Calculated properties

Crystal & Space group & System & Method & Computed band gap [eV] & measured \\
\hline
YSc$_{6}$InN$_{8}$ & C2/m & +3% biaxial strain in the (001) plane & PBE0 & 2.15 & - \\
Pd2AuTe6 & P-31m & +1.2% equibiaxial strain in (0001) & HSE06 hybrid DFT & 0.00 & - \\
ordered Nb$_{0.8}$Ta$_{0.2}$C & I4/m & - & HISS & 0.00 & - \\
HfZrNi$_{2}$Au & Cmmm & +2% biaxial strain in the (001) plane, other dimensions held & DFT-LDA & 0.00 & - \\
arsenic trifluoride & Ama2 & - & GW (G₀W₀@HSE06) & 9.51 & - \\
TaW$_{3}$Se$_{8}$ & Pmm2 & - & DFT-LDA & 0.00 & - \\
zinc tin arsenide & Amm2 & - & HSE06 hybrid DFT & 0.17 & ZnSnAs2 (I-42d): band gap = 0.59 eV (single crystal) \\
TaMoCo$_{3}$Al$_{3}$ & Pmm2 & - & v2-sregTM & 0.00 & - \\
ordered HfVSi$_{0.5}$Ge$_{0.5}$ & Cmcm & - & DFT (PBEsol) & 0.00 & - \\
RbPbRhF6 & F-43m & at 2 GPa & HSEsol & 4.03 & - \\
orthorhombic-I hafnium oxide & Pbca & +1.5% shear strain between [001] and [010] & M11 & 11.85 & unstrained HfO2 (amorphous): band gap = 5.7 eV (electron energy loss spectroscopy) \\
Ir$_{2}$Pb & Pnma & on the lattice of Ir2Sn & r2SCAN meta-GGA & 0.00 & - \\
Nb2VNi & Ama2 & - & HSE06 hybrid DFT & 0.00 & - \\
silver tricyanomethanide & Ima2 & +1.6% biaxial strain in the (010) plane & HSE06+D3(BJ) & 4.75 & - \\
CdGaSbSe & R3m & - & rSCAN & 0.52 & - \\
Al$_{8}$P$_{2}$As$_{4}$BiSb & I$\bar{4}$2m & - & HSE06 hybrid DFT & 1.45 & - \\
CdHfN$_{2}$ & P3m1 & on the lattice of ZnHfN2 & B3PW91 & 3.43 & - \\
CoPb2 & C2/m & - & DFT (PBEsol) & 0.00 & - \\
La2YBiTe2 & Imm2 & -2.4% uniaxial strain along [001] & HSE12 & 0.00 & - \\
Nb$_{7}$Ni & R$\bar{3}$m & +1% uniaxial strain along [11-20] & HSE06 hybrid DFT & 0.00 & - \\
LiAlSiGeO$_{6}$ & P2 & -0.5% biaxial strain in the (010) plane & evGW0@r²SCAN & 7.94 & - \\
Ag3Cu5 & Cm & - & DFT (PBEsol) & 0.00 & - \\
LiVNO & Pmmn & - & HSE06 hybrid DFT & 0.00 & - \\
chalcopyrite magnesium germanium phosphide & - & at 4.5 GPa & DD-RSH-CAM & 1.94 & MgGeP2 (sphalerite, F-43m) at ambient pressure: band gap = 2.0 eV \\